Li₂HCl [R-3m, No. 166], (11-20)-oriented surface, 5.0 Å film | HSE06@PBE | theoretical VBM–CBM gap: 4.34 eV
In₄AuPdSb₄ [C222, No. 21], (010)-oriented surface, 17.7 Å film | GGA-PBEsol | theoretical VBM–CBM gap: 0.00 eV
Ag₂CsCl₂Br [P2₁/m, No. 11] | HSE | theoretical VBM–CBM gap: 3.34 eV
ordered In₀.₂₅Al₀.₇₅N [Cm, No. 8] | HSE06@PBE | theoretical VBM–CBM gap: 3.48 eV
ordered LiCl₀.₆Br₀.₄ [R-3m, No. 166], (11-20)-oriented surface, 3.6 Å film | HSE | theoretical VBM–CBM gap: 5.93 eV
Al₅Mg, film, in (010) orientation,, about 7 Å thick ({110} on the underlying cubic axes), with Si for the outermost Al | r2SCAN+SOC | theoretical VBM–CBM gap: 0.00 eV
ordered MoAs₀.₅P₀.₅ [Pmc2₁, No. 26], (010)-oriented surface, 12.8 Å film | DFT-LDA | theoretical VBM–CBM gap: 0.00 eV
AlTh₂ [I4/mcm, No. 140], (101)-oriented surface, 9.0 Å film | GGA-PBEsol | theoretical VBM–CBM gap: 0.00 eV; vs experiment: bulk AlTh2 (C16 (Al2Cu type), I4/mcm): band gap = 0 eV (a metal, no gap)
ZrBa₄O₆ [R-3c, No. 167] | HSE06@PBE (remark: doubtful: the step to a band edge, which was taken from another method's bands, may not hold here) | theoretical VBM–CBM gap: 4.70 eV
Cu₅Ni [C2/m, No. 12], (010)-oriented surface, 15.1 Å film | GGA-PBE | theoretical VBM–CBM gap: 0.00 eV
α-mercury diiodide | PBE+D3(BJ) | theoretical VBM–CBM gap: 1.03 eV; vs experiment: band gap = 2.1 eV (tetragonal (red), single crystal)
Li2NbBiO6 [R-3] | HSE06@PBE | theoretical VBM–CBM gap: 2.94 eV
Ni₄WHf, film, in (100) orientation,, about 8 Å thick ({001} on the underlying tetragonal axes) | WC | theoretical VBM–CBM gap: 0.00 eV
Sn₃SSe₅ [Cm, No. 8], 2D form, 4 layers | HSE | theoretical VBM–CBM gap: 1.39 eV; vs experiment: bulk Sn3SSe5 (alloy, P-3m1): optical gap = 1.41 eV (300 K, piezoreflectance)
diamond cubic Si [Fd-3m] | GGA-PBE | theoretical VBM–CBM gap: 0.61 eV; vs experiment: band gap = 1.12 eV (cubic, 298 K)
Zn₂GeP₂Cl₂ [C2, No. 5] | revPBE+D3(BJ) | theoretical VBM–CBM gap: 0.42 eV
CdHgZnTe3 [Imm2] | DFT-LDA | theoretical VBM–CBM gap: 0.00 eV
ordered In₀.₂Ga₀.₈P [Cm, No. 8], (010)-oriented surface, 7.8 Å film | HSE06@PBE | theoretical VBM–CBM gap: 1.94 eV
WSSe [P-3m1, No. 164], 2D form, 4 layers | HSE06@PBE | theoretical VBM–CBM gap: 1.44 eV; vs experiment: WSSe (P3m1): optical gap = 1.84 eV (film, 1 layer, photoluminescence band centre)
In₃P₂Sb [I-4m2, No. 119], (100)-oriented surface, 8.6 Å film | GGA-PBE | theoretical VBM–CBM gap: 0.78 eV
Al₂Ga₂InP₅ [Cm, No. 8] | HSE06@PBE | theoretical VBM–CBM gap: 2.24 eV
lithium aluminium oxide (LiAlO₂) [Pna2₁, No. 33] | HSE06@PBE | theoretical VBM–CBM gap: 6.86 eV
beta-bismuth(III) fluoride, (010)-oriented surface, 10.8 Å film | HSE06@PBE | theoretical VBM–CBM gap: 6.06 eV
FeB-type lanthanum monosilicide, (010)-oriented surface, 10.0 Å film | GGA-PBE | theoretical VBM–CBM gap: 0.00 eV; vs experiment: bulk LaSi (Pnma): band gap = 0 eV (a metal, no gap)